Simulation summary

## CsCl-type KF
HSE results
electronic dielectric constant: 2.06
refractive index: 1.44
optical anisotropy Δn: 0.000
optical reflectivity at photon energies below Eg: 0.032
αe: 2.01 Å³ per formula unit
experiment: KF (Fm-3m): refractive index 1.362 (at 589 nm); KF (phase not stated): electronic permittivity 1.85 (4 K)

## cubic NaSr4B3N6 (space group #229)
r²SCAN results
heat of formation: -1.26 eV per atom

## orthorhombic SnGeS2 (space group #31)
r2SCAN and r2SCAN+rVV10 results
electronic dielectric constant: 12.0
lattice contribution to the static dielectric constant: 12.2
refractive index: 3.46
optical anisotropy Δn: 0.229
optical reflectivity at photon energies below Eg: 0.304
αe: 17.0 Å³ per formula unit

## CaRh3B2 (space group P6/mmm)
r²SCAN results
1D u_rms(Ca) at 0 K: 0.052 Å
1D u_rms(Rh) at 0 K: 0.033 Å
1D u_rms(B) at 0 K: 0.060 Å

## θ-TaN (space group P-6m2)
r²SCAN results
lattice vibrational free energy at 50 K: 71 meV atom⁻¹
lattice vibrational free energy at 100 K: 70 meV atom⁻¹
lattice vibrational free energy at 200 K: 63 meV atom⁻¹
lattice vibrational free energy at 298 K: 49 meV atom⁻¹
lattice vibrational free energy at 600 K: -29 meV atom⁻¹
lattice vibrational free energy at 1000 K: -188 meV atom⁻¹

## RbSmSe2 (space group R-3m), at 300 K
r2SCAN+rVV10 results
phonon frequency below which 50% of the heat is carried: 53 cm-1
phonon frequency below which 90% of the heat is carried: 107 cm-1

## monoclinic IrO(PO4) (space group #15)
r²SCAN results
mean onsite force constant of the iridium atoms: 701 N/m
mean onsite force constant of the phosphorus atoms: 847 N/m
mean onsite force constant of the oxygen atoms: 326 N/m

## monoclinic GeP, temp. 600 K
r2SCAN+rVV10 results
median speed of the phonons responsible for heat conduction along the easiest heat-flow direction: 2.2 km/s
median lifetime of the phonons responsible for heat conduction along the easiest heat-flow direction: 16 ps

## orthorhombic Sr2Sb2O7 (space group #74)
r²SCAN results
rms displacement of O along the a axis at 298 K: 0.075 Å
rms displacement of O along the b axis at 298 K: 0.083 Å
u_rms of O along c at 298 K: 0.080 Å

## 1:2 ordered perovskite Ba3MgTa2O9
r²SCAN results
u_rms of O along c at 298 K: 0.081 Å
r.m.s. amplitude of thermal vibration of O transverse to the c-axis at T = 298 K: 0.081 Å

## triclinic Li4MoO5 (space group #2), temp. 300 K
r²SCAN results
lattice thermal conductivity κL: 2.7 W m⁻¹ K⁻¹
isotope-pure lattice thermal conductivity (LTC): 2.7 W m⁻¹ K⁻¹
lattice thermal conductivity κL for 100 nm grains: 2.3 W m⁻¹ K⁻¹
lattice thermal diffusivity (D_lat): 0.78 mm²/s
isochoric heat capacity per unit volume: 3.50 MJ/(m³ K)
heat-capacity-weighted phonon–phonon linewidth in per cent of frequency: 6.1

## tetragonal ordered BeSn0.5Ge0.5As2 (space group #82), temp. 300 K
r²SCAN results
lattice thermal conductivity κL: 30 W m⁻¹ K⁻¹
isotope-pure lattice thermal conductivity (LTC): 32 W m⁻¹ K⁻¹
lattice thermal conductivity κL for 100 nm grains: 9.7 W m⁻¹ K⁻¹
lattice thermal diffusivity (D_lat): 18 mm²/s
isochoric heat capacity per unit volume: 1.71 MJ/(m³ K)
heat-capacity-weighted phonon–phonon linewidth in per cent of frequency: 0.31